{"compound": "Sc5Ni2Au3Sn3Bi2", "space_group": "Imm2", "method": "HSE06", "theoretical E_gap [eV]": 0.00}
{"compound": "rhombohedral CoAlB2O6", "space_group": "R-3, no. 148", "method": "r2SCAN+U", "heat of formation [eV per atom]": -2.46}
{"compound": "orthorhombic Li2Si2O5", "space_group": "Pbcn, no. 60", "method": "HSE06", "theoretical direct band gap [eV]": 7.40}
{"compound": "monoclinic ordered CdSb0.5As0.5", "space_group": "P21/c, no. 14", "method": "r2SCAN+rVV10", "shear modulus of elasticity [GPa]": 22, "Young modulus [GPa]": 59}
{"compound": "CsCl-type Mg0.5Hg0.5", "method": "r²SCAN", "net magnetic moment μ [Bohr magnetons per atom]": 0.00}
{"compound": "hexagonal ReNbCrBa2KO9", "space_group": "P63mc, no. 186", "method": "r2SCAN+DMFT at 600 K", "remark": "with mostly assumed scattering", "κe(600 K) from paramagnetic DMFT [W/(m·K)]": 3.1, "paramagnetic-state power factor at 600 K from dynamical mean-field theory [μW/(cm K²)]": 1.8}
{"compound": "rhombohedral NbTiBaNaO6", "space_group": "R3m, no. 160", "method": "r2SCAN+rVV10", "theoretical direct band gap [eV]": 2.54}
{"compound": "tetragonal PaYO4", "space_group": "P4/mmm, no. 123", "system": "temperature: 300", "method": "Boltzmann equation in r2SCAN", "mean phonon thermal conductivity at 300 K calculated with the r2SCAN functional [W/(m·K)]": 11.8, "κ_lat along the lowest-conductivity axis (T = 300 K, BTE, r²SCAN) [W/(m·K)]": 10.13, "κL,max/κL,min at 300 K (r2SCAN, BTE)": 1.24, "average frequency-normalised phonon linewidth at 300 K (Boltzmann transport, r2SCAN) [%]": 2.48, "proportion of κL due to wave-like phonon tunnelling at 300 K (Boltzmann equation, r2SCAN) [%]": 4.41}
{"compound": "tetragonal Ga4LiAs3Te2", "space_group": "I-4m2, no. 119", "system": "bands: hse06, direction: fastest, kelvin: 300, field: 100, length: 50, height: 0.18", "method": "ensemble Monte Carlo (on r2SCAN's valleys corrected by HSE06, with an input set by hand)", "remark": "with an input chosen by hand", "electron peak velocity v_peak [10⁷ cm/s]": 1.28, "field required for 90% of maximum electron velocity [kV/cm]": 5.9, "(v_peak − vd(2E_peak))/v_peak for electrons [%]": 10, "electron drift velocity at 100 kV/cm [10⁷ cm/s]": 0.76, "ensemble-averaged electron energy at a field strength of 100 kV/cm [eV]": 0.625, "transient electron drift velocity averaged over the initial 50 nm at 100 kV/cm [10⁷ cm/s]": 3.41}
{"compound": "hexagonal Hf3MgN4", "space_group": "P63/mmc, no. 194", "system": "(10-12) face", "method": "r²SCAN", "surface energy γ [J m⁻²]": 1.99}
{"compound": "hexagonal MgSe", "space_group": "P63/mmc, no. 194", "method": "r2SCAN+rVV10", "heat of formation [eV per atom]": -1.41, "experiment": "MgSe (phase not stated): formation enthalpy -1.41 eV/atom (298 K)"}
{"compound": "monoclinic GaTe", "space_group": "C2/m, no. 12", "method": "derived from AMSET without the carriers' screening of phonons (r2SCAN's bands fitted to HSE06's, with spin-orbit coupling), and from the phonons' Boltzmann equation (r2SCAN+rVV10)", "dimensionless figure of merit at 600 K, optimized over hole concentration, with the phonon thermal conductivity scaled from 300 K": 0.25}
{"compound": "TiW", "space_group": "C2/m", "method": "r2SCAN, intrinsic part, bands filled at 300 K", "remark": "without its moments", "collinear spin Hall conductivity from r2SCAN with spins parallel to the spin current [ħ/e S/cm]": 272, "spin Hall conductivity (r2SCAN) [ħ/e S/cm]": -383}
{"compound": "monoclinic HgS", "space_group": "C2/c, no. 15", "method": "r²SCAN", "volume [Å^3/atom]": 25.5, "experiment": "HgS (F-43m): volume 25.05 Å³/atom (diffraction)"}
{"compound": "orthorhombic TiPt2O6", "space_group": "Pbcn, no. 60", "method": "r2SCAN+U", "relative weight of four-phonon processes in the scattering of heat-conducting phonons at 300 K (r2SCAN+U Boltzmann transport) [%]": 2.4}
{"compound": "monoclinic TiO7N2", "space_group": "P21/m, no. 11", "method": "r2SCAN+rVV10", "net magnetic moment μ [Bohr magnetons per atom]": 0.00}
{"compound": "cubic MoO3", "space_group": "I23, no. 197", "method": "r²SCAN", "mass per unit volume [g/cm3]": 4.47, "decomposition energy ΔEd (compound minus competing phases) [meV/atom]": -31, "energy of cohesion [eV per atom]": 5.61, "experiment": "MoO3 (molybdite, orthorhombic, Pnma): density 4.692 g/cm³ (294 K); MoO3 (rhombic, Pnma): cohesive energy 5.5367 eV per atom (0 K)"}
{"compound": "AlAsO3", "space_group": "R-3", "method": "DD-r2SCANH with spin-orbit coupling", "minimum direct energy gap less the fundamental gap with the dielectric-dependent hybrid DD-r²SCANH [eV]": 0.67}
{"compound": "WMoS4", "space_group": "P-6m2", "method": "r2SCAN+rVV10", "heat of formation [eV per atom]": -0.95}
{"compound": "Y4Cr2NbSbO14", "space_group": "C2/m", "method": "r2SCAN+U, at 300 K with vibrations", "atomic volume at 300 K with phonon contributions (r2SCAN+U) [Å^3/atom]": 12.19}
{"compound": "orthorhombic Bi2InNi3Zr2Y", "space_group": "Imm2, no. 44", "method": "HSE06", "theoretical E_gap [eV]": 0.35}
{"compound": "Ba6Mg11F34", "space_group": "P-1", "system": "temperature: 300", "method": "r²SCAN", "largest principal value of the lattice thermal conductivity tensor at 300 K calculated with the r²SCAN functional [W/(m·K)]": 1.94, "mean κ_lat at 300 K with no phonon–isotope scattering (r2SCAN phonon BTE) [W/(m·K)]": 1.77, "relative weight of four-phonon processes in the scattering of heat-conducting phonons at 300 K (r2SCAN Boltzmann transport) [%]": 9.1, "MFP below which phonons contribute 50% of κ_lat at 300 K (r²SCAN, BTE) [nm]": 25.3, "a-axis lattice thermal conductivity at 300 K (r2SCAN, phonon BTE) [W/(m·K)]": 1.81, "r2SCAN lattice thermal conductivity κL in the b direction at 300 K from the phonon Boltzmann equation [W/(m·K)]": 1.82}
{"compound": "TiWO5", "space_group": "P-1", "method": "HSE06", "theoretical direct band gap [eV]": 3.88, "theoretical SOC-corrected band gap [eV]": 3.76, "mass per unit volume [g/cm3]": 6.60, "decomposition energy ΔEd (compound minus competing phases) [meV/atom]": 55}
{"compound": "orthorhombic AgSr3HBrF3", "space_group": "Imm2, no. 44", "system": "start: r²SCAN", "method": "GW (G0W0@r2SCAN)", "theoretical E_gap [eV]": 2.49}
{"compound": "triclinic Ti7AlLa4Ba4O21N3", "space_group": "P1, no. 1", "method": "r²SCAN", "volume [Å^3/atom]": 12.4}
{"compound": "orthorhombic Al2GaAs3", "space_group": "Imm2, no. 44", "system": "(010) face", "method": "r²SCAN", "surface energy γ [J m⁻²]": 0.78}
{"compound": "trigonal Bi5Mg6Ba3Sb", "space_group": "P-3m1, no. 164", "system": "(01-16) face", "method": "r²SCAN", "valence band maximum below the vacuum level [eV]": 3.81}
{"compound": "trigonal Si19As6H6F4", "space_group": "P3, no. 143", "method": "r²SCAN", "heat of formation [eV per atom]": -0.48}
{"compound": "CuO", "space_group": "P2/m", "method": "r2SCAN+U", "mass per unit volume [g/cm3]": 6.31, "decomposition energy ΔEd (compound minus competing phases) [meV/atom]": 29, "experiment": "CuO (C2/c): density 6.4 g/cm³ (293 to 298 K)"}
{"compound": "rhombohedral AlF3", "method": "r²SCAN", "optical dielectric constant": 1.93, "wavenumber of the lowest optical phonon at the Γ point [cm^-1]": 119, "highest phonon frequency at Γ with the non-analytical term correction [cm^-1]": 805}
{"compound": "Co6Al5Ge", "space_group": "Cmmm", "method": "r2SCAN+DMFT at 600 K with a fixed double counting", "light transmittance τv (metal film, thickness 10 nm, DMFT) [%]": 38, "paramagnetic gap from the DMFT optics calculation [eV]": 0.0, "conductivity spectral weight from 0 to 0.5 eV in DMFT, normalised to its band-theory value [%]": 87, "DMFT absorption coefficient at 5000 nm [per μm]": 35.1, "R(5000 nm) from DMFT [%]": 91, "solar absorptance αs of a planar surface (DMFT) [%]": 49}
{"compound": "tetragonal ordered Hg0.5Zn0.5I2", "space_group": "I-4, no. 82", "method": "r²SCAN", "mass per unit volume [g/cm3]": 5.21, "decomposition energy ΔEd (compound minus competing phases) [meV/atom]": 1, "energy of cohesion [eV per atom]": 1.70}